First-principles data

| Compound | Space group | System | measured | Theory | Remark | Result |
|---|---|---|---|---|---|---|
| orthorhombic CTe2 | Pbcn, no. 60 | -2.4% biaxial strain in the (001) plane | - | r2SCAN+D3(BJ) | - | mean atomic volume 33.9 Å³ per atom |
| tetragonal La2Ni3MnGe4 | P-4m2, no. 115 | - | - | HSE06 | - | total magnetic moment per atom 0.43 μ_B/atom |
| rhombohedral CaRuPb2O6 | R-3, no. 148 | +4.5% uniaxial strain along [1-100] | - | r²SCAN | - | total magnetic moment per atom 0.20 μ_B/atom |
| monoclinic Ba2Mg2AgAu3Zn2 | C2, no. 5 | - | - | r²SCAN | - | computed band gap 0.00 eV |
| monoclinic AgNiI4 | C2, no. 5 | +1.5% shear strain between [010] and [100] | - | r²SCAN | - | total magnetic moment per atom 0.00 μ_B/atom |
| orthorhombic YPd | Pnma, no. 62 | - | - | GGA-PBEsol | - | DOS near E_F (about ±0.2 eV) 0.635 states/eV per atom; arithmetic mean of the Voigt and Reuss shear moduli 30.09 GPa; VRH-averaged elastic modulus E 81.47 GPa; isotropic Poisson ratio (VRH) 0.354; longitudinal sound speed in the polycrystalline material 4.199 km/s; polycrystalline transverse sound velocity 1.998 km/s |
| Nb5C4N | R-3m | at 2.5 GPa | - | HSE06 | - | mean atomic volume 10.9 Å³ per atom |
| hexagonal Cu2Sn | P63/mmc, no. 194 | - | - | HSE06 | - | DOS near E_F (about ±0.2 eV) 0.214 states/eV per atom |
| orthorhombic LaZnGa | Imm2, no. 44 | - | - | r2SCAN+SOC | - | DOS near E_F (about ±0.2 eV) 0.479 states/eV per atom |
| orthorhombic Fe4CoNi2 | Fmm2, no. 42 | +3% biaxial strain in the (001) plane | - | PET-OMat-S (machine-learned potential) | - | mean atomic volume 11.7 Å³ per atom |
| monoclinic Sr3RuO6 | C2/m, no. 12 | - | - | WC | - | computed band gap 0.00 eV |
| rhombohedral CsRhS2 | R3m, no. 160 | - | - | r²SCAN | - | Debye temperature from elastic constants 304.3 K |
| LiAgGaBO4 | I-4 | - | - | HSE06 | - | computed minimum direct band gap 4.125 eV |
| tetragonal K2HgSiTe4 | I-42m, no. 121 | +0.75% uniaxial strain along [001] | - | PET-MAD-S 1.6 (machine-learned potential) | - | mean atomic volume 33.5 Å³ per atom |
| Fe2Co2Ga | R-3m | - | - | r²SCAN | - | bulk modulus B_0 173 GPa |
| TiO2(B) | C2/m | +6.75% shear strain between [001] and [010] | - | PBEsol+DMFT | - | largest long-lived d-shell local moment in the paramagnetic state 0.028 μB; largest instantaneous d-shell moment m_inst 1.175 μB |
| orthorhombic BaCaTi2O6 | Pmm2, no. 25 | -2.4% biaxial strain in the (100) plane | - | MACE-MPA-0 (machine-learned potential) | - | strain energy 9.388 meV/atom; mean in-plane normal stress in the tension-positive convention -5.439 GPa |
| Cr3Ni | Cmmm | - | - | GGA-PBEsol | - | mean atomic volume 10.9 Å³ per atom |
| V2IrNi2Si4 | P3m1 | - | - | SCAN+rVV10 | - | DOS near E_F (about ±0.2 eV) 0.413 states/eV per atom; DOS spin polarization near E_F 27.37 %; largest local magnetic moment (spin contribution) 0.715 μB |
| hexagonal SnZnTe2 | P63mc, no. 186 | - | - | vdW-DF-cx | doubtful: the gap is so narrow that the bands may be inverted | directionally averaged hole effective mass (harmonic mean) 0.262 mₑ |
| BaZrO3 | P21/m | on the lattice of BaTiO3 | unstrained BaZrO3 (cubic perovskite, Pm-3m): smallest direct gap 4.86 eV (UV-visible transmittance) | r²SCAN | - | computed minimum direct band gap 3.739 eV |
| orthorhombic C5H3Cl2N | Fmm2, no. 42 | - | - | HSE06+D3(BJ) | - | mean atomic volume 13.8 Å³ per atom |
| tetragonal Bi2MoO6 | I-42m, no. 121 | - | - | r²SCAN | - | computed minimum direct band gap 3.151 eV |
| tetragonal MgZnHg2Te4 | I-42m, no. 121 | +1% biaxial strain in the (001) plane | - | TPSSh | - | computed band gap 1.04 eV |